DFT results

formula	symmetry	case	method	remark	result	observed
Ge2Ta2O9	C2/c	-	r2SCAN meta-GGA	-	magnetic moment per atom 0.0 Bohr magnetons per atom	-
BaAu2SnSe4	C2221	-	HSE06 hybrid DFT	-	calculated Eg 1.5 eV	-
CuCdGaS3	Cm, no. 8	-	DD-r2SCANH with spin-orbit coupling	-	calculated Eg 1.5 eV	-
Cs2InGaF6	R-3m, no. 166	-	r2SCAN+rVV10	-	formation enthalpy -2.8 eV per atom	-
Li3SrCaPN4	P21	-	r2SCAN meta-GGA	-	V/N 12 Å³/atom	-
Ni10Cu8O	P-3m1, no. 164	-	r2SCAN meta-GGA	-	crystal density 8.86 g/cm^3; energy above the convex hull of competing phases 104 meV/atom; E_coh per atom 4.26 eV per atom; total density of states (TDOS) at EF 0.83 per eV per atom	-
(100)-oriented Zr2CO surface	Fd-3m, no. 227	-	r2SCAN meta-GGA	-	work function Φ 2.2 eV	-
Sr6Ge2OS	P2_1/c, no. 14	-	r2SCAN meta-GGA	-	magnetic moment per atom 0.0 Bohr magnetons per atom	-
(2-1-11)-oriented Ba13Au14Sb14 surface	P-3, no. 147	-	r2SCAN meta-GGA	-	surface energy σ 0.6 J m-2	-
Dy5Zr3Ir2Al2	F-43m	-	r2SCAN meta-GGA	-	formation enthalpy -0.5 eV per atom	-
Cu3Sn	Cmcm, no. 63	-	r2SCAN meta-GGA	-	crystal density 9.15 g/cm^3; energy above the convex hull of competing phases 30 meV/atom; E_coh per atom 3.71 eV per atom; total density of states (TDOS) at EF 0.23 per eV per atom	Cu3Sn (orthorhombic Cu3Ti type, Pmmn): density = 8.9 g/cm³
In3AsSe3	Pmm2, no. 25	-	r2SCAN+rVV10	-	crystal density 5.33 g/cm^3; energy above the convex hull of competing phases 19 meV/atom; E_coh per atom 3.29 eV per atom	-
W2Mn4Fe8Si4Bi5	Cmmm, no. 65	-	r2SCAN meta-GGA	-	magnetic moment per atom 1.5 Bohr magnetons per atom	-
TiFe	Pm-3m	(110) surface	RPBE	-	C adsorption energy (RPBE) 0.79 eV; O adsorption energy (RPBE) -2.12 eV; RPBE adsorption energy difference E_ads(C) − E_ads(O) 2.90 eV	-
RbScTe2	R-3m, no. 166	no spin	r2SCAN+rVV10	-	crystal density 4.74 g/cm^3; E_coh per atom 3.97 eV per atom	-
CsBa3Ge4	Pmmn, no. 59	-	r2SCAN meta-GGA	-	crystal density 5.00 g/cm^3; energy above the convex hull of competing phases 45 meV/atom; E_coh per atom 3.36 eV per atom; total density of states (TDOS) at EF 0.42 per eV per atom	-
TlNbO4	P21212	-	r2SCAN meta-GGA	-	V/N 13 Å³/atom	-
Sm2(O2)(SeO3)2·2H2O	P2_1/c, no. 14	-	r2SCAN+rVV10	-	elastic shear modulus 26 GPa; tensile modulus 62 GPa	-
Ba3Sr3ScInIr2O12	R32	-	r2SCAN meta-GGA	-	crystal density 7.18 g/cm^3; E_coh per atom 5.50 eV per atom	-
CaLa2HfO6	P2_1/c, no. 14	-	r2SCAN meta-GGA	-	V/N 14 Å³/atom	-
K2CaSnO4	I-4, no. 82	-	HSE06 hybrid DFT	-	calculated Eg 4.4 eV	-
As2S3	Pmn21	-	r2SCAN+rVV10	-	V/N 26 Å³/atom	As2S3 (P21/c): volume = 23.38 Å³/atom (diffraction)
Ni5AlP	P4/mmm	-	DFT-LDA	-	magnetic moment per atom 0.0 Bohr magnetons per atom	-
K16CoMo7O32	Pm, no. 6	-	r2SCAN+U	the magnetic order is undecided	magnetic moment per atom 0.0 Bohr magnetons per atom	-
K2Na2Bi2Si2O7(CO3)2	C2, no. 5	-	r2SCANh	-	magnetic moment per atom 0.0 Bohr magnetons per atom	-
Mg3RuI8	R-3m	Li on Mg's site	the study of a defect (r2SCAN, against HSE06's band edges)	-	defect formation energy E_f (EF at midgap, most favorable chemical potentials) -0.24 eV	-
YAu3Zn2	P-3m1, no. 164	-	r2SCAN meta-GGA	-	magnetic moment per atom 0.0 Bohr magnetons per atom	-
hexagonal InGaO3	P6_3/mmc, no. 194	-	HSE06 hybrid DFT	-	smallest vertical energy difference, up to 5 eV, between the electron band and the next band near the conduction band edge in HSE06 1.89 eV	-
Ni2PtGa3	P212121	-	r2SCAN meta-GGA	-	crystal density 10.89 g/cm^3; energy above the convex hull of competing phases 23 meV/atom; E_coh per atom 4.39 eV per atom; total density of states (TDOS) at EF 0.29 per eV per atom	-
chalcopyrite CuGaTe2	-	-	r2SCAN meta-GGA	-	formation enthalpy -0.3 eV per atom	formation enthalpy = -168.2 kJ/mol
(010)-oriented SrNb2Se4 surface	P2_1/m, no. 11	-	r2SCAN+rVV10	-	surface energy σ 0.8 J m-2	-
PdPt2Ag12Au21	P-3m1, no. 164	-	r2SCAN meta-GGA	-	V/N 17 Å³/atom	-